{"compound": "CuCoO2 delafossite", "method": "r2SCAN+U", "volume [Å³ per atom]": 9.8, "experiment": "volume 10.05 Å³/atom (diffraction)"}
{"compound": "orthorhombic YOsP", "space_group": "Pnma", "method": "r²SCAN", "volume [Å³ per atom]": 17.1}
{"compound": "orthorhombic tungsten(VI) oxide (WO3)", "space_group": "P2_12_12_1", "method": "r2SCAN+D4", "volume [Å³ per atom]": 11.7, "experiment": "WO3 (P21/c): volume 13.22 Å³/atom (diffraction)"}
{"compound": "triclinic ordered ZrI0.5Br0.5Cl", "space_group": "P-1", "method": "r2SCAN+rVV10", "volume [Å³ per atom]": 25.7}
{"compound": "orthorhombic MnWI5", "space_group": "C222_1", "method": "r2SCAN+U+rVV10", "volume [Å³ per atom]": 37.4}
{"compound": "Co", "space_group": "P63/mmc", "method": "r²SCAN", "volume [Å³ per atom]": 10.7, "experiment": "Co (Fm-3m): volume 11.13 Å³/atom (diffraction)"}
{"compound": "orthorhombic LiCaF3", "space_group": "Cmcm", "method": "r2SCAN+rVV10", "volume [Å³ per atom]": 11.6}
{"compound": "GdCuAl2", "space_group": "R-3m", "method": "r²SCAN", "volume [Å³ per atom]": 18.1}
{"compound": "tetragonal RbRaZn2Sb4", "space_group": "P4mm", "method": "r2SCAN+rVV10", "volume [Å³ per atom]": 31.8}
{"compound": "rhombohedral Li4MgP2", "space_group": "R3m", "method": "LAK", "volume [Å³ per atom]": 15.1}
{"compound": "trigonal CaZrTeO6", "space_group": "P321", "method": "r²SCAN", "volume [Å³ per atom]": 12.8}
{"compound": "elpasolite Rb2KBiF6", "method": "r²SCAN", "volume [Å³ per atom]": 21.4, "experiment": "volume 20.56 Å³/atom (diffraction)"}
{"compound": "Ca2FeMoO6", "space_group": "P21/c", "method": "r2SCAN+U", "volume [Å³ per atom]": 11.5, "experiment": "volume 11.52 Å³/atom (diffraction)"}
{"compound": "cubic indium monotelluride (InTe)", "space_group": "Fm-3m", "method": "r2SCAN+rVV10", "volume [Å³ per atom]": 29.7, "experiment": "volume 29.22 Å³/atom (diffraction)"}
{"compound": "hexagonal Ti6PdSb2", "space_group": "P-62m", "method": "GGA-PBEsol", "volume [Å³ per atom]": 17.6}
{"compound": "NaRuO2", "space_group": "C2/m", "method": "r²SCAN", "volume [Å³ per atom]": 10.7, "experiment": "NaRuO2 (R-3m): volume 10.84 Å³/atom (diffraction)"}
{"compound": "hexagonal ordered Sr0.5Ca0.5AuGe", "space_group": "P-6m2", "method": "r²SCAN", "volume [Å³ per atom]": 22.6}
{"compound": "cubic LaAc3Fe4O12", "space_group": "Im-3", "method": "r2SCAN+U", "volume [Å³ per atom]": 12.5}
{"compound": "CoHfBr5F", "space_group": "P21", "method": "r2SCAN+U", "volume [Å³ per atom]": 29.8}
{"compound": "trigonal Rb2KAu7", "space_group": "P-3m1", "method": "r²SCAN", "volume [Å³ per atom]": 26.3}
{"compound": "orthorhombic RaSi2O3S2", "space_group": "Cmc2_1", "method": "r2SCAN+rVV10", "volume [Å³ per atom]": 21.6}
{"compound": "monoclinic CuCoTe4", "space_group": "P2_1/c", "method": "r2SCAN+rVV10", "volume [Å³ per atom]": 22.2}
{"compound": "Li2SrCu2P2", "space_group": "P63/mmc", "method": "HSE", "volume [Å³ per atom]": 16.6}
{"compound": "monoclinic LiBeB", "space_group": "P2_1/m", "method": "r²SCAN", "volume [Å³ per atom]": 10.6}
{"compound": "hexagonal rubidium magnesium fluoride (RbMgF3)", "space_group": "P6_3/mmc", "method": "r²SCAN", "volume [Å³ per atom]": 14.3}
{"compound": "orthorhombic NbCuGa", "space_group": "Amm2", "method": "r²SCAN", "volume [Å³ per atom]": 14.4}
{"compound": "cubic ordered CsMg0.5Cd0.5Br3", "space_group": "Fm-3m", "method": "r2SCAN+rVV10", "volume [Å³ per atom]": 31.8}
{"compound": "Sn3Ge2O10", "space_group": "P21/c", "method": "r²SCAN", "volume [Å³ per atom]": 10.8}
{"compound": "Li4BeN2", "space_group": "Pnnm", "method": "GGA-PBE", "volume [Å³ per atom]": 9.3}
{"compound": "monoclinic Na2SrV3O9", "space_group": "P2_1/c", "method": "r2SCAN+U", "volume [Å³ per atom]": 13.4, "experiment": "volume 13.54 Å³/atom (diffraction)"}
{"compound": "cubic Rb2NaSnF6", "space_group": "Fm-3m", "method": "r²SCAN", "volume [Å³ per atom]": 17.0}
{"compound": "monoclinic potassium hexafluoroyttrate", "method": "r²SCAN", "volume [Å³ per atom]": 18.5}